DFT results

1. MgAl3B8 in No. 191: r²SCAN bulk modulus B_0 188 GPa
2. NiCuBe2 in Fm-3m: r²SCAN bulk modulus B_0 175 GPa
3. Y2Co3Al9 in No. 15: r²SCAN bulk modulus B_0 120 GPa
4. LiSm3SnSe3S4 in No. 173: r²SCAN bulk modulus B_0 60 GPa
5. Ni2Ir2Pt in No. 139: PBEsol bulk modulus B_0 299 GPa
6. Ag4MgCdGe2Te8 in No. 81: r²SCAN bulk modulus B_0 42 GPa
7. ScNbN in No. 123: PBEsol bulk modulus B_0 188 GPa
8. Au2SiTe3 in Cc: r²SCAN+rVV10 bulk modulus B_0 31 GPa
9. MgSc3Ti9N14 in No. 146: r²SCAN bulk modulus B_0 245 GPa
10. CuCo2O4 in No. 141: r²SCAN bulk modulus B_0 218 GPa
11. NiAl8Ge in No. 123: r²SCAN bulk modulus B_0 95 GPa
12. SrIr2O4 in No. 11: r²SCAN bulk modulus B_0 133 GPa
13. RaHg2Po3 in No. 63: r²SCAN+D4 bulk modulus B_0 24 GPa
14. RaIn4Se7 in P31: r²SCAN bulk modulus B_0 20 GPa
15. Cu8Co7AlO16 in No. 166: r²SCAN+U bulk modulus B_0 199 GPa
16. ordered Ta1.5Nb1.5Sn in No. 38: r²SCAN bulk modulus B_0 173 GPa
17. VS in No. 194: r²SCAN+rVV10 bulk modulus B_0 100 GPa
18. BaEr2PtO5 in Pnma: r²SCAN bulk modulus B_0 122 GPa
19. Na4Li(CN2)2(N3) in I4/mmm: r²SCAN bulk modulus B_0 49 GPa
20. V5B2S2 in No. 64: PBEsol bulk modulus B_0 217 GPa
21. Cu4SiS5 in No. 82: r²SCAN bulk modulus B_0 89 GPa
22. CuZn10Mn13Te24 in No. 21: r²SCAN+rVV10 bulk modulus B_0 47 GPa
23. Be5PoTe4 in No. 82: r²SCAN+rVV10 bulk modulus B_0 59 GPa
24. PbV2O6 in C2/m: r²SCAN+U bulk modulus B_0 30 GPa; vs expt.: PbV2O6 (Pnma): bulk modulus = 86.1 GPa (synchrotron powder X-ray diffraction under pressure in neon)
25. LiMnF3 in P3c1: r²SCAN+U bulk modulus B_0 47 GPa
26. CaOs3PtSb12 in No. 148: r²SCAN bulk modulus B_0 106 GPa
27. Ba3Be4Si4B4O21 in No. 31: r²SCAN bulk modulus B_0 97 GPa
28. SeCl2 in P212121: r²SCAN+D4 bulk modulus B_0 9 GPa
29. Hf2ZrB4P in No. 187: r²SCAN bulk modulus B_0 217 GPa
30. arsenolite (As4O6) in Fd-3m: r²SCAN+rVV10 bulk modulus B_0 15 GPa; vs expt.: bulk modulus = 7 GPa (synchrotron powder XRD equation of state)
31. Ti10O13N3 in No. 8: r²SCAN bulk modulus B_0 180 GPa
32. Rb3Te in No. 62: r²SCAN bulk modulus B_0 6 GPa